DFT results

| compound | case | functional | remark | result | observed |
|---|---|---|---|---|---|
| ionizing collision of an electron with a free GeCl₃ molecule producing GeCl₂ + Cl⁺ + 2e | - | r2SCAN-D4//ωB97X-D3(BJ) | not checked against measurements | thermochemical threshold energy at 0 K 15.15 eV | - |
| single gas-phase pair of neutral V and Cr atoms | lowest-energy electronic solution found, vs. two non-interacting atoms | scalar-relativistic CCSD(T) | not checked against measurements | interaction energy (1.2 Å apart) 12.49 eV; interaction energy (1.8 Å apart) -1.016 eV | - |
| gaseous Mo(Si(OSiH3)3)Cl4 | - | ωB97M-V//ωB97X-D3(BJ) | - | ground-state spin multiplicity 2 | - |
| GaO⁺ formation from gas-phase GaOI (e⁻ + GaOI → GaO⁺ + I + 2e⁻) | - | B2GP-PLYP-D3(BJ)//ωB97X-D3(BJ) | not checked against measurements | thermochemical threshold energy at 0 K 12.67 eV | - |
| decomposition of surface-bound CH₃C(O)NCH to surface-bound CH₃C(O)NC and hydrogen adatom on Cu(111) | - | harmonic transition-state theory on rev-vdW-DF2 | this method missed its lab check on barriers | log10 of the forward rate constant in s⁻¹ (200 °C) 7.0; log10 of the forward rate constant in s⁻¹ (300 °C) 8.3; log10 of the forward rate constant in s⁻¹ (400 °C) 9.2; log10 of the backward rate constant in s⁻¹ (300 °C, per site at unit coverages) 7.0 | - |
| the reaction CNH2* → NH2* + C* on Si-terminated IrSi(011) (axes b < a < c) | - | optB88-vdW//rev-vdW-DF2 | not checked against measurements | reaction energy (each species adsorbed separately) 0.60 eV | - |
| γ-zirconium monohydride | - | r²SCAN | - | lattice constant a 3.248 Å; lattice constant c 4.973 Å | a = 3.243, c = 4.948 Å (diffraction) |
| 2×1-reconstructed Si₀.₅Ge₀.₅(100) surface, one H per dimer atom | etch step H2O2(g) → H2O (near the surface, with no covalent bond to it) + O (on its neighbour Ge and the site's own Si), with the surface's Ge-Si parted (the first reaction of H2O2 near the Si-Ge dimer bond of (*Ge)2(*GeH)SiH), bonded neighbors of one Si in the initial state: H (1.49 Å), Ge (2.38 Å), Ge (2.39 Å), Ge (2.44 Å), lateral cell area 1.22 nm² | transition-state theory on RPBE//r2SCAN+rVV10 | r2SCAN+rVV10 missed its lab check on barriers; another bond may react more easily; one random arrangement of the alloy | log10 of the rate of crossing the barrier in s⁻¹ (from the gas at 1 Torr, per free site, 25 °C) -13.6; log10 of the rate of crossing the barrier in s⁻¹ (from the gas at 1 Torr, per free site, 250 °C) -6.6; log10 of the rate of crossing the barrier in s⁻¹ (from the gas at 1 Torr, per free site, 600 °C) -2.8 | - |